MgNi4In [F-43m] was studied in DFT-r2SCAN, where its volume equals 13.1 A^3/atom.
Within DFT-PBE, tetragonal MgFe2P2 [#139] is found to have a volume of 13.0 A^3/atom.
BaSiS3 [P212121] was studied in r²SCAN+rVV10, where its volume equals 25.5 A^3/atom.
Within r²SCAN+U, tetragonal NaNbO3 [#99] is found to have a volume of 12.5 A^3/atom. Measurements on NaNbO3 (Pbcm) find a volume of 11.89 Å³/atom (diffraction).
trigonal MgTiN2 [#156] was studied in DFT-PBE, where its volume equals 11.1 A^3/atom.
Within DFT-HSE06, tetragonal SrReO3N [#76] is found to have a volume of 15.1 A^3/atom.
monoclinic Zr9O [#12] was studied in DFT-PBEsol, where its volume equals 20.5 A^3/atom.
monoclinic NiCoF6 [#14] was studied in r²SCAN+U, where its volume equals 11.6 A^3/atom.
Within vdW-DF-cx, trigonal PdO2 [#164] is found to have a volume of 11.5 A^3/atom.
Within DFT-r2SCAN, rhombohedral Ti4Ta2Ni7 [#166] is found to have a volume of 13.2 A^3/atom.
orthorhombic CsNi2F6 [#74] was studied in r²SCAN+U, where its volume equals 14.9 A^3/atom.
Within DFT-r2SCAN, hexagonal ZrSb [#194] is found to have a volume of 25.6 A^3/atom.
Within DFT-r2SCAN, monoclinic KLuF4 [#11] is found to have a volume of 13.5 A^3/atom.
Within DFT-r2SCAN, hexagonal YOs2Ir3 [#191] is found to have a volume of 17.3 A^3/atom.
rhombohedral Zr2Ir3Sn [#166] was studied in DFT-r2SCAN, where its volume equals 17.8 A^3/atom.
Within r²SCAN+U, triclinic MgCrO3 [#2] is found to have a volume of 9.8 A^3/atom.